Sm3NiGaS7 (P63): calculated and measured properties

### Lattice constant c
| source | value | notes |
|---|---|---|
| GGA-PBE | 6.218 Å | calculated |
| experiment | 6.093 Å | powder XRD |

### Lattice constant a
| source | value | notes |
|---|---|---|
| GGA-PBE | 9.744 Å | calculated |
| experiment | 9.68 Å | powder XRD |